{"compound": "Al1 B1 Sb2", "space_group": "R3m", "method": "LDA", "D(E) averaged from about 0.2 eV below to about 0.2 eV above EF [states/eV per atom]": 0.042}
{"compound": "ordered Ge0.75Si0.25O2", "space_group": "Cmmm", "system": "(100) plane strained biaxially by +1.5%", "method": "LDA", "me* [m0]": 0.23}
{"compound": "rock-salt titanium(IV) carbide", "system": "uniaxial [001] strain of +1%", "method": "MEAM (force field)", "mean atomic volume [Å³/atom]": 10.9, "lab value": "unstrained TiC (Fm-3m): volume 10.13 Å³/atom (diffraction)"}
{"compound": "Cr-Ir compound CrIr3", "space_group": "Pm-3m", "method": "revPBE", "net magnetic moment μ [Bohr magnetons per atom]": 0.30}
{"compound": "Ba-Pt compound BaPt5", "space_group": "P6/mmm", "system": "(0001) plane strained biaxially by +1.5%", "method": "PBE", "mean atomic volume [Å³/atom]": 20.1}
{"compound": "willemite-II trisilicon tetranitride", "system": "(111) plane strained biaxially by -1%", "method": "PBE+D3(BJ)", "calculated lowest direct band-gap energy E_dir [eV]": 4.227, "lab value": "unstrained Si3N4 (γ, spinel, Fd-3m): band gap 5.05 eV (direct)"}
{"compound": "lanthanum yttrium lutetium oxide La2YLuO6", "space_group": "P3m1", "system": "pressurized to 1.5 GPa", "method": "PBE", "unit cell dimension a [angstrom]": 3.785, "unit cell dimension c [angstrom]": 11.86, "theoretical density [g/cm3]": 7.200, "average nearest-neighbor distance [angstrom]": 2.330, "shortest bond length from Lu to its first coordination sphere [angstrom]": 2.194, "distance from lutetium to the furthest atom in its first coordination sphere [angstrom]": 2.236}
{"compound": "Li1 Sb1 Te2", "space_group": "Pnnm", "method": "LDA", "energy relative to the ordered P-3m1 structure [meV/atom]": 39.33}
{"compound": "MgAlCH", "space_group": "P4/mmm", "method": "SevenNet-0 (machine-learned potential)", "remark": "doubtful: it relaxed to a cell whose proportions differ from the given one's by over 8%", "lowest zone-center optical phonon frequency (negative if imaginary) [cm⁻¹]": 184.5}
{"compound": "ordered Sn0.5Ge0.5S", "system": "two-dimensional crystal, in-plane uniaxial ε = -1.5%, ⊥ shortest lattice translation", "method": "rev-vdW-DF2", "E_vac − E_VBM [eV]": 5.00}
{"compound": "Si5C4Ge", "space_group": "Imm2", "system": "-3% uniaxial strain along [010]", "method": "rev-vdW-DF2", "calculated band gap [eV]": 0.00}
{"compound": "barium hafnium oxide BaHf3O6", "space_group": "P4/mmm", "method": "RPBE", "D(E) averaged from about 0.2 eV below to about 0.2 eV above EF [states/eV per atom]": 0.492}
{"compound": "cubic perovskite SrNbO3", "space_group": "Pm-3m", "system": "(001) plane strained biaxially by +0.5%", "method": "PBE", "theoretical density [g/cm3]": 5.624, "average nearest-neighbor distance [angstrom]": 2.201, "shortest bond length from Sr to its first coordination sphere [angstrom]": 2.875, "distance from strontium to the furthest atom in its first coordination sphere [angstrom]": 2.886, "(001) out-of-plane strain [%]": -0.313}
{"compound": "ordered ZrGe0.5Si0.5S", "space_group": "P-4m2", "system": "+1.6% (001) biaxial strain, out-of-plane dimension fixed", "method": "PET-OMat-S (machine-learned potential)", "energy relative to the unstrained structure [meV/atom]": 8.110, "half-trace of the in-plane stress tensor (compression negative) [GPa]": 4.540}
{"compound": "sodium potassium vanadium fluoride Na2KVF6", "space_group": "Fm-3m", "method": "RPBE", "remark": "doubtful: it includes the strain energy of another functional's geometry", "heat of formation [eV/atom]": -2.60}
{"compound": "Re-Fe-Pt compound Re3Fe3Pt2", "space_group": "Amm2", "system": "-4.5% [001] uniaxial strain, lateral dimensions fixed", "method": "PBEsol", "net magnetic moment μ [Bohr magnetons per atom]": 0.38}
{"compound": "NaCl-type scandium monosulphide", "method": "PBEsol", "mean atomic volume [Å³/atom]": 17.0, "lab value": "volume 17.23 Å³/atom (diffraction)"}
{"compound": "w-BN", "space_group": "P63mc", "method": "GFN1-xTB (tight binding)", "B0 [GPa]": 388, "lab value": "bulk modulus 410 GPa (wurtzite)"}
{"compound": "tantalum niobium phosphide TaNb2P3", "space_group": "Cm", "method": "PET-MAD-S 1.6 (machine-learned potential)", "lowest zone-center optical phonon frequency (negative if imaginary) [cm⁻¹]": 135.2}
{"compound": "C1 Cd2 Rb4 S2", "space_group": "P4/mmm", "system": "pressurized to 1.5 GPa", "method": "PBE+D3", "D(E) averaged from about 0.2 eV below to about 0.2 eV above EF [states/eV per atom]": 0.554}
{"compound": "copper antimony diselenide (CuSbSe2)", "space_group": "P4mm", "method": "r2SCAN+rVV10", "D(E) averaged from about 0.2 eV below to about 0.2 eV above EF [states/eV per atom]": 0.223, "⟨vF⟩ [10⁵ m/s]": 9.527}
{"compound": "titanium chromium cobalt antimonide TiCrCo2Sb2", "space_group": "R3m", "system": "+1.5% [11-20] uniaxial strain, lateral dimensions fixed", "method": "PBEsol", "D(E) averaged from about 0.2 eV below to about 0.2 eV above EF [states/eV per atom]": 0.560, "spin polarization around the Fermi energy [%]": 99.88, "largest atomic spin magnetic moment [μ_B]": 2.478, "energy relative to the unstrained structure [meV/atom]": 2.534, "σ (uniaxial, tension positive) [GPa]": 3.417}
{"compound": "ordered In0.5Al0.5As0.5P0.5", "space_group": "Pmm2", "system": "+2% [100] uniaxial strain, lateral dimensions fixed", "method": "PET-OMAD-S (machine-learned potential)", "energy relative to the unstrained structure [meV/atom]": 3.359, "σ (uniaxial, tension positive) [GPa]": 2.230}
{"compound": "C3 Si2 Ti1", "space_group": "I-4m2", "system": "(001) plane strained biaxially by -1%", "method": "PET-OMat-S (machine-learned potential)", "energy relative to the unstrained structure [meV/atom]": 2.327, "half-trace of the in-plane stress tensor (compression negative) [GPa]": -3.310}
{"compound": "ordered In0.75Ga0.25As0.25Sb0.75", "space_group": "Pmm2", "method": "PET-OMat-S (machine-learned potential)", "heat of formation [eV/atom]": -0.13}
{"compound": "HgIn2Se4", "space_group": "I-4", "method": "r²SCAN", "mean atomic volume [Å³/atom]": 29.5, "lab value": "volume 28.00 Å³/atom (diffraction)"}
{"compound": "Ca-Cd-Zn compound CaCdZn", "space_group": "Ima2", "system": "+3% (001) biaxial strain, out-of-plane dimension fixed", "method": "PBE", "calculated band gap [eV]": 0.00}
{"compound": "Re1 Se1 Te1", "space_group": "P3m1", "system": "in the WSeTe lattice", "method": "PBE+D3(BJ)", "average nearest-neighbor distance [angstrom]": 2.597, "average distance from the Re site to its 6 nearest neighbors [angstrom]": 2.617}
{"compound": "Zr2CIn MAX phase", "space_group": "P63/mmc", "method": "r²SCAN", "B0 [GPa]": 126, "lab value": "bulk modulus 127 GPa (MAX phase)"}
{"compound": "Al1 B1 P2", "system": "two-dimensional crystal", "method": "PET-OMAD-S (machine-learned potential)", "heat of formation [eV/atom]": 0.22}
{"compound": "B7 In1 N8", "space_group": "Amm2", "method": "rev-vdW-DF2", "remark": "doubtful", "reciprocal of the direction-averaged inverse hole effective mass [m0]": 1.104}
{"compound": "barium zirconium tin oxide Ba3ZrSn2O9", "space_group": "Cmmm", "system": "(001) plane strained biaxially by -1.5%", "method": "rigid-ion Morse (force field)", "mean atomic volume [Å³/atom]": 14.0}